DFT results

At the PBE level, beryllium substituting for aluminum (site 1 of 4) in Ga2Al4PAs5 (space group P3m1, No. 156) (6.25% Be) (remark: doubtful) shows a computed widest gap near the Fermi level of 1.010 eV.

According to PBEsol, BeZn4SeTe4 (space group Cm, No. 8) has a computed widest gap near the Fermi level of 0.856 eV and a computed gap between filled and empty levels of 0.856 eV.

At the HSE06@PBE level, a 2D sheet of W2MoS5Se shows a computed widest gap near the Fermi level of 2.198 eV and a computed gap between filled and empty levels of 2.198 eV.

According to PBEsol, the neutral aluminum self-interstitial in zinc-blende AlP (space group F-43m, No. 216) (32-atom cell) (remark: doubtful: the moment doesn't fit the electron count, so bands are partly filled on this k-mesh) has a computed widest gap near the Fermi level of 1.260 eV and a computed gap between filled and empty levels of 0.000 eV. In experiments on undoped AlP (F-43m), the band gap is 2.45 eV (300 K, indirect absorption edge).

At the HSE06 level, Hf3S4Se2 (space group P-3m1, No. 164) shows a computed widest gap near the Fermi level of 1.207 eV and a computed gap between filled and empty levels of 1.207 eV.

According to vdW-DF-cx, a neutral Ge vacancy (site 4 of 5) in SiGe5N8 (space group Pm) (42-atom cell) has a computed widest gap near the Fermi level of 1.713 eV and a computed gap between filled and empty levels of 0.000 eV.

According to HSE03, a 2D sheet of GaGeTe has a computed widest gap near the Fermi level of 1.522 eV and a computed gap between filled and empty levels of 1.522 eV.

According to HSE06@PBE, Hf2N2O (space group C2/m, No. 12) has a computed widest gap near the Fermi level of 3.195 eV and a computed gap between filled and empty levels of 3.195 eV.

At the PBEsol level, cubic WO3 shows a computed widest gap near the Fermi level of 0.538 eV and a computed gap between filled and empty levels of 0.538 eV. Experimentally, WO3 (monoclinic, P21/c) has a band gap of 2.8 eV.

At the HSEsol level, a neutral lithium vacancy defect (2-fold site) in Li6O2ClBr (space group P4/mmm, No. 123) (30-atom cell) shows a computed widest gap near the Fermi level of 5.097 eV, a computed gap between filled and empty levels of 0.272 eV, a net spin moment of the cell of 1 μB and a largest spin moment on one atom of 0.364 μB.

At the PBEsol level, Sn substituting for Zn (site 3 of 4) in MgZnO2 (space group P3m1) (1 in 12) shows a computed widest gap near the Fermi level of 1.021 eV and a computed gap between filled and empty levels of 1.021 eV. When Mg0.5Zn0.5O (alloy) is measured, the band gap is 4.5 eV (film).

At the PW91 level, Li2HfWO6 (space group R3, No. 146) shows a computed widest gap near the Fermi level of 2.976 eV and a computed gap between filled and empty levels of 2.976 eV.

According to PBE0@PBE, a neutral gallium vacancy defect (site 1 of 3) in GaAlN2 (space group Cm, No. 8) (36-atom cell) has a computed widest gap near the Fermi level of 2.123 eV, a computed gap between filled and empty levels of 1.206 eV, a net spin moment of the cell of 3 μB and a largest spin moment on one atom of 0.228 μB.

At the PBE+U level, aluminum substituting for zinc (site 1 of 3) in CdZn3O4 (space group Pm, No. 6) (1 in 12) shows a computed widest gap near the Fermi level of 0.474 eV and a computed gap between filled and empty levels of 0.000 eV. Measurements on CdZn3O4 (alloy, P63mc) find a band gap of 2.46 eV (film, near-band-edge luminescence).

At the PBEsol level, a neutral Sn-on-Hf antisite in HfSnO4 (space group Cmmm) (24-atom cell) shows a computed widest gap near the Fermi level of 2.151 eV and a computed gap between filled and empty levels of 2.151 eV.

According to r2SCANh, BiSb3S2Te4 (space group Cm, No. 8) has a computed widest gap near the Fermi level of 0.224 eV and a computed gap between filled and empty levels of 0.224 eV.